We ran SevenNet-l3i5 (machine-learned potential) on magnesium metagermanate [I4/mcm, #140] (at 5 GPa) and found that its volume is 9.6 Å³/atom. As measured, MgGeO3 (C2/c) at ambient pressure has a volume of 10.88 Å³/atom (293 K, diffraction).
When Fe1 Ni1 Pt2 [P4/mmm, #123] is calculated with RPBE, the volume is 14.1 Å³/atom.
We ran GGA-PBE on ZrWO5 [C2] (Amm2 order) and found that its volume is 14.6 Å³/atom.
When CsNiAs2Te7 [C2] is calculated with GGA-PBE, the volume is 36.2 Å³/atom.
When rutile-type vanadium difluoride (biaxially strained by -1% in the (001) plane) is calculated with PBE+U, the volume is 13.1 Å³/atom. When unstrained VF2 (P42/mnm) is measured, the volume is 12.44 Å³/atom (diffraction).
We ran GGA-PBE on Al2 Ca1 Ga2 [C2/m, #12] and found that its volume is 21.1 Å³/atom. In the lab, Al2 Ca1 Ga2 (I4/mmm) shows a volume of 20.16 Å³/atom (diffraction).
When ordered GaP<sub>0.4</sub>As<sub>0.6</sub> [I-4m2, #119] (uniaxially strained by -0.5% along [100]) is calculated with PET-OMAD-S+D3(BJ) (machine-learned potential), the volume is 20.9 Å³/atom.
We ran GGA-PBEsol on ordered CdS<sub>0.375</sub>Se<sub>0.625</sub> [P2/m, #10] and found that its volume is 21.2 Å³/atom.